| compound | space group | case | method | remark | result | lab value |
|---|---|---|---|---|---|---|
| La$_6$Co$_2$Ni | P$\bar{3}$1m | - | r2SCAN | - | elastic constant C$_{33}$ 28.68 GPa; elastic constant C$_{44}$ 3.79 GPa; Voigt-Reuss-Hill Poisson ratio ν$_{VRH}$ 0.346; v$_L$ (polycrystal) 2.280 km/s; transverse wave speed c$_T$ in a polycrystalline solid 1.106 km/s; Debye temperature (elastic) 116.8 K | - |
| MgCuSn2 | Cmcm | - | r2SCAN | - | crystal density 6.348 g/cm^3; average distance from each atom to its closest neighbor 2.794 Å; a 4.082 Å; b 10.35 Å; length of lattice vector c 8.053 Å; average Cu-site bond length (9 nearest neighbors) 2.839 Å | - |
| Ba4Mg3Zn | P4/mmm | +2.4% biaxial strain in the (001) plane, other dimensions held | PBEsol | - | electronic density of states near the Fermi level (within about 0.2 eV) 0.838 states/eV per atom; elastic strain energy 5.468 meV per atom; average in-plane normal stress (+ tensile, − compressive) 0.936 GPa | - |
| Ba2SrY3Ag3Ga3 | Imm2 | - | SevenNet-0 (machine-learned potential) | - | heat of formation -0.29 eV/atom | - |
| SrSc2HfO6 | R-3 | - | PBEsol | - | lowest ω$_{opt}$(Γ) (< 0 if imaginary) 84.31 cm⁻¹ | - |
| Ag2CdSiSe4 | I-42m | - | r2SCAN | - | bulk modulus B 55 GPa | - |
| SrCu2SiS4 | P-42c | - | evGW0@r²SCAN | - | computed bandgap energy 1.76 eV | SrCu2SiS4 (trigonal): band gap 3.04 eV |
| BaZnSb$_2$ | P4/nmm | (001)-plane biaxial strain: +0.8% | r2SCAN | - | a 4.506 Å; length of lattice vector c 12.10 Å; crystal density 6.035 g/cm^3; average distance from each atom to its closest neighbor 3.070 Å; distance from barium to the closest atom in its first coordination shell 3.574 Å; largest Ba–ligand distance in the first coordination shell 3.924 Å | unstrained BaZnSb2 (SrZnBi2 type, I4/mmm): density 6.12 g/cm³ (single crystal, X-ray density, X-ray diffraction) |
| AgAuIn$_4$ | Amm2 | - | HSE06 | doubtful: it includes the strain energy of another functional's geometry | total energy with respect to the P$\bar{6}$m2-ordered phase -2.561 meV per atom | - |
| Sr2Pd2Ag | P4/mbm | - | r2SCAN | - | relative energy vs. the Immm polymorph 82.40 meV per atom | - |
| CdLaAu$_2$Zn$_2$ | P$\bar{3}$m1 | +0.75% uniaxial deformation along [11$\bar{2}$0] | r2SCAN | - | strain averaged over the two transverse directions -0.272 % | - |
| Ti4Al2CN | P-31m | - | r2SCAN | - | electronic density of states near the Fermi level (within about 0.4 eV) 0.409 states/eV per atom | - |
| InGaS3 | P61 | at 3 GPa | HSE06 | - | a 6.598 Å; length of lattice vector c 17.70 Å; crystal density 4.191 g/cm^3; average distance from each atom to its closest neighbor 2.291 Å; distance from sulfur to the closest atom in its first coordination shell 2.239 Å; largest S–ligand distance in the first coordination shell 2.689 Å | InGaS3 (hexagonal, P65) at ambient pressure: a = 6.6, c = 17.9 Å (single crystal, 100 K, single-crystal X-ray diffraction) |
| NaCrTe$_2$ | P$\bar{3}$m1 | - | PBEsol+U+SOC | - | net magnetization 0.76 μ_B/atom | saturation moment per atom 0.65 μB (single crystal, in a saturating field, 2 K, SQUID magnetometry) |
| Ga2GeTe | Aem2 | - | MACE-MPA-0 (machine-learned potential) | - | cell volume per atom 27.3 Å³/atom | - |
| Pt2CuAl | P2/m | -1% uniaxial strain along [001] | r2SCAN | - | largest Pt–ligand distance in the first coordination shell 2.886 Å; strain averaged over the two transverse directions 0.431 % | - |